* Cd2OTe in I-42d: r²SCAN volume 24.0 Å³/atom
* orthorhombic SrAg2TeS in Cmcm, No. 63: HSE volume 26.2 Å³/atom
* Y5CN4 in R-3m: GGA-PBEsol volume 14.6 Å³/atom
* orthorhombic KAg3F6 in Cmmm, No. 65: PET-MAD-S 1.6 (machine-learned potential) volume 16.6 Å³/atom
* monoclinic Au5Sn in C2/m, No. 12: WC volume 18.4 Å³/atom; vs measured: Au5Sn (R32): volume = 17.88 Å³/atom (diffraction)
* monoclinic Hf4Zn2In5 in P2/m, No. 10: GGA-PBEsol volume 19.9 Å³/atom
* W4Mo5 in I4/mmm: PET-MAD-S 1.6 (machine-learned potential) volume 15.9 Å³/atom
* rhombohedral Ag2MoBr6 in R-3, No. 148: rVV10 volume 27.6 Å³/atom